When LiI (Fm-3m) is calculated with rev-vdW-DF2, the calculated band gap E_g is 4.14 eV. In experiments on it, the band gap is 5.9 eV.

We ran PBEsol0 on zinc blende cadmium telluride and found that its calculated band gap E_g is 2.00 eV. In experiments on it, the band gap is 1.5 eV (single crystal, 300 K, photoacoustic absorption edge).

When CuAu-ordered InGaSb2 is calculated with DFT-HSE06 (remark: doubtful: it includes the strain energy of another functional's geometry), the mixing energy relative to GaSb and InSb in the F-43m structure is 17.83 meV atom⁻¹.

When T2-MgAl2C2 is calculated with HSE06@PBE, the calculated band gap E_g is 2.49 eV.

When rock salt lithium chloride is calculated with DFT-PBEsol, the CBM effective mass is 0.46 m_0.

We ran PBE+D3 on wurtzite ZnS (P63mc) and found that its orientationally averaged effective hole mass (harmonic average) is 0.436 m_0. Measurements on it find a hole mass of 0.49 m_e (in the basal plane, top).

We ran DFT-PBEsol on WMoN2 (Pmm2) (remark: without LO-TO splitting) and found that its maximum zone-center phonon frequency (no LO-TO splitting) is 585 cm-1.

When rock salt sodium chloride ((001) biaxial strain, ε = +0.75%) is calculated with DFT-PBEsol, the calculated direct gap E_g,dir is 4.998 eV. Measurements on unstrained NaCl (Fm-3m) find an optical gap of 7.9 eV (lowest absorption peak).